tetragonal SrRuB [P4/nmm] | r2SCAN meta-GGA | volume per atom: 23.9 Å³/atom
B2 YZn [Pm-3m], no spin | r2SCAN meta-GGA | volume per atom: 22.7 Å³/atom [measured: YZn (Pm-3m): volume = 22.56 Å³/atom (diffraction)]
monoclinic BaBiBS4 [C2/m] | r2SCAN meta-GGA | volume per atom: 25.6 Å³/atom [measured: volume = 24.76 Å³/atom (293 K, diffraction)]
orthorhombic YCoNi [Imma] | r2SCAN meta-GGA | volume per atom: 15.3 Å³/atom
cubic Cu7MgSb8F48 [Fm-3m] | r2SCAN meta-GGA | volume per atom: 16.3 Å³/atom
LiLa3MnO7 [P21/m] | r2SCAN+U | volume per atom: 12.4 Å³/atom
cubic TaZn3 [Pm-3m] | DFT (PBEsol) | volume per atom: 14.5 Å³/atom
cubic Ca6ZrO8 [Fm-3m] | r2SCAN meta-GGA | volume per atom: 14.5 Å³/atom
orthorhombic SrPbSiO4 [P212121] | r2SCAN meta-GGA | volume per atom: 14.7 Å³/atom [measured: volume = 14.49 Å³/atom (293 K, diffraction)]
antimonselite (antimony triselenide) | r2SCAN+D4 | volume per atom: 28.1 Å³/atom [measured: volume = 26.92 Å³/atom (diffraction)]
hexagonal LuPtP [P-6m2] | r2SCAN meta-GGA | volume per atom: 18.2 Å³/atom
orthorhombic Ca2CrO4 [Pna21] | r2SCAN+U | volume per atom: 12.8 Å³/atom